Computed values

1. CsScBr4 (C2/c): HSE06 hybrid DFT theoretical E_gap 4.2 eV
2. CoRh6Ir (P4/mmm): HSE06 hybrid DFT theoretical E_gap 0.0 eV
3. AgTeOF3 (P42/n): HSE06 hybrid DFT theoretical E_gap 4.6 eV
4. NbAu4Zn (P4/mmm): r2SCAN meta-GGA theoretical E_gap 0.0 eV
5. LaAgAs2 (Pbcm): r2SCAN meta-GGA theoretical E_gap 0.0 eV [experimental value: band gap 0 eV (a metal, no gap)]
6. Tl2Ni(CN)4 (P21/c): HSE06 hybrid DFT theoretical E_gap 3.3 eV
7. NiMnSnSe3 (P21/m): HSE06 hybrid DFT theoretical E_gap 0.2 eV
8. Hf3Mn2Co (Pmmm): r2SCAN meta-GGA theoretical E_gap 0.0 eV
9. Gd3SiI3 (I4132): r2SCAN+rVV10 theoretical E_gap 0.0 eV
10. Au3P11 (Cm): HSE06 hybrid DFT theoretical E_gap 1.1 eV
11. ScTi2Pd2In3 (Amm2): r2SCAN meta-GGA theoretical E_gap 0.0 eV
12. Li4V2(HPO4)3(PO4) (P1): HSE06 hybrid DFT theoretical E_gap 0.4 eV
13. Ag2PbIrBr8 (P2/m): HSE06 hybrid DFT theoretical E_gap 0.0 eV
14. La2Pt4Ga3As (P-4m2): r2SCAN meta-GGA theoretical E_gap 0.0 eV
15. Rb3K2OsO6 (C2/m): HSE06 hybrid DFT theoretical E_gap 1.4 eV
16. Ba2Ag(PO4)2 (C2/m): HSE06 hybrid DFT theoretical E_gap 2.2 eV